Simulation summary

## Cr2TiV2O10 [P-1]
r2SCAN+U results
shear modulus μ: 56 GPa
E: 139 GPa

## Al3O7P [R3m, no. 160]
DFT-r2SCAN results
optical dielectric constant: 2.78
minimum optical phonon frequency at q = 0: 85 cm-1
top of the phonon spectrum at Γ with the LO–TO correction applied: 1275 cm-1

## NiB4O7 [Ama2, no. 40]
r2SCAN+U results
remark: without scattering by spins
lattice thermal conductivity along the a axis at 300 K from the Boltzmann transport equation with r2SCAN+U: 17.34 W/(m K)
lattice thermal conductivity along the b axis at 300 K (BTE, r2SCAN+U): 21.62 W/(m K)
c-axis lattice thermal conductivity at 300 K from the Boltzmann transport equation with r2SCAN+U: 24.22 W/(m K)
r2SCAN+U Boltzmann-transport lattice thermal conductivity κl along the highest-κ direction at 300 K: 24.22 W/(m K)
average lattice thermal conductivity of the isotopically pure crystal at 300 K (BTE, r2SCAN+U): 21.54 W/(m K)

## HfAl5Tl4CsGe4O20 [P-4, no. 81]
DFT-HSE06 results
E_f: -2.22 eV atom⁻¹

## LiHfPt3AgBe12 [P3m1], temperature: 300
Boltzmann equation in PET-MAD, on a structure that the potential relaxed and DFT didn't results
proportion of lattice thermal conductivity due to interband phonon tunnelling at 300 K (Boltzmann transport, machine-learned interatomic potential): 7.75 %
4ph share of the total scattering rate of heat-carrying phonons at 300 K (phonon BTE with an ML potential): 6.6 %
cutoff MFP giving half of the total lattice thermal conductivity at 300 K by the BTE with a machine-learned force field: 55.5 nm
lattice thermal conductivity along the a axis at 300 K from the Boltzmann transport equation with a machine learning interatomic potential: 5.28 W/(m K)
BTE-calculated LTC along the b axis at 300 K using a machine-learning force field (MLFF): 5.28 W/(m K)
κL along c at 300 K (MLIP-BTE): 3.36 W/(m K)

## ScRbS2 [R-3m, no. 166]
DFT-HSE06 results
atomic volume: 24.3 Å³ per atom
experiment: volume 23.98 Å³/atom (293 K, diffraction)

## InSb2Se2S2Cl [C2/m, no. 12]
r2SCAN+rVV10 results
bulk modulus K: 35 GPa

## Mo4Ta2C3N3 [Cm, no. 8]
DFT-r2SCAN results
total magnetic moment per atom: 0.00 Bohr magnetons per atom

## Zn3Rh4Sc [R-3m, no. 166]
DFT-r2SCAN results
total magnetic moment per atom: 0.00 Bohr magnetons per atom

## Sc2GeSi [Amm2], spin-orbit: if heavy
phonons alone in r2SCAN, at 300 K results
intrinsic (phonon-limited) resistivity ρe-ph at T = 300 K (r²SCAN plus SOC correction, if any): 19.23 μΩ-cm
electronic mean free path ℓ at T = 300 K from r²SCAN, with any spin–orbit coupling correction included: 9.1 nm

## SnGeF6 [R-3]
r2SCAN+rVV10 results
E_f: -2.61 eV atom⁻¹

## MgAs2Cl2 [P-3m1, no. 164]
r2SCAN+rVV10 results
atomic volume: 24.0 Å³ per atom

## hexagonal tungsten carbide [P-6m2, no. 187]
r2SCAN, with independent particles results
film extinction coefficient at 365 nm: 2.58
film refractive index at 365 nm: 4.28

## SrPb3Dy2Ta2O12 [P21]
DFT-r2SCAN results
density: 9.09 g/cm3
decomposition energy (negative if stable): 29 meV atom⁻¹

## AgYO2 [R-3m, no. 166], temperature: 300
DFT-r2SCAN results
largest eigenvalue of κ_lat (r2SCAN, phonon BTE, T = 300 K): 19.76 W/(m K)
average LTC at 300 K excluding isotope scattering, from r2SCAN Boltzmann transport calculations: 15.80 W/(m K)
fractional four-phonon contribution to the inverse lifetime of heat-carrying phonons at 300 K from Boltzmann transport theory at the r2SCAN level: 24.5 %
r2SCAN BTE mean free path Λ50 at 50% thermal conductivity accumulation at 300 K: 49.7 nm
a-axis lattice thermal conductivity at 300 K (r2SCAN, phonon BTE): 13.68 W/(m K)
κL along b at 300 K (r2SCAN, phonon BTE): 13.68 W/(m K)

## Au2SbAsTe2 [Cc], temperature: 300
r2SCAN+rVV10 results
largest eigenvalue of κ_lat (r2SCAN, phonon BTE, T = 300 K): 3.56 W/(m K)
average LTC at 300 K excluding isotope scattering, from r2SCAN Boltzmann transport calculations: 2.70 W/(m K)
fractional four-phonon contribution to the inverse lifetime of heat-carrying phonons at 300 K from Boltzmann transport theory at the r2SCAN level: 8.4 %
r2SCAN BTE mean free path Λ50 at 50% thermal conductivity accumulation at 300 K: 49.3 nm
a-axis lattice thermal conductivity at 300 K (r2SCAN, phonon BTE): 3.25 W/(m K)
κL along b at 300 K (r2SCAN, phonon BTE): 1.48 W/(m K)

## AlN [Fm-3m], (100) surface
DFT-r2SCAN results
ionization potential (IP): 4.86 eV
experiment: AlN (P63mc): ionisation energy 9.5 eV (air-exposed epitaxial film, unchanged after sputter and anneal, synchrotron ARUPS)

## SrNiH3 [P63/mmc], (10-12) surface, no spin
DFT-r2SCAN results
work function: 2.29 eV

## AuVO3 [Imma]
DFT-r2SCAN results
computed energy band gap: 0.57 eV

## In3Li2Ge3 [Imm2, no. 44], (101) facet
DFT-PBEsol results
surface formation energy: 0.64 J/m2

## Sc2TmLaO6 [Pmc21, no. 26]
DD-RSH-CAM results
remark: 4f levels left out
computed Eg^dir − Eg (DD-RSH-CAM): 0.00 eV

## CoFe3Sc2 [P4332, no. 212]
r2SCAN, Reuss's bound at 300 K results
bulk modulus in the Reuss approximation at T = 300 K from the r2SCAN meta-GGA: 123.5 GPa

## lithium metaborate [C2/m, no. 12]
DFT-HSE06 results
computed smallest direct gap: 7.08 eV
experiment: LiBO2 (P21/c): optical gap 7.56 eV (vacuum-UV transmission cutoff)

## thallium(I) orthovanadate [P63, no. 173]
DD-r2SCANH with spin-orbit coupling results
offset of the lowest direct gap above the band gap computed with DD-r²SCANH: 0.18 eV

## Zr2O3S [Pcca, no. 54]
DFT-r2SCAN results
E_f: -3.23 eV atom⁻¹

## HfTi2Nb3 [Cmmm]
DFT-PBEsol results
E_f: 0.05 eV atom⁻¹

## Ti2TaWN4 [P-6m2]
DFT-r2SCAN results
atomic volume: 10.1 Å³ per atom

## AuZnCuSiTe4 [I-4, no. 82], temperature: 300
r2SCAN+rVV10 results
c-axis phonon thermal conductivity κph at T = 300 K (Boltzmann transport equation, r²SCAN meta-GGA): 0.80 W/(m K)

## Al4InAs5 [I-4m2, no. 119]
DFT-HSE06 results
computed energy band gap: 1.99 eV

## Cd2Sn2Sb3P [C2]
r2SCAN+rVV10 results
E_f: -0.06 eV atom⁻¹

## Mo3MgTe4I4 [R3m, no. 160], (10-11) facet
r2SCAN+rVV10 results
remark: may be polar
surface formation energy: 0.50 J/m2

## Ga4Al3Ge14P7 [Pmm2]
DFT-r2SCAN results
atomic volume: 21.6 Å³ per atom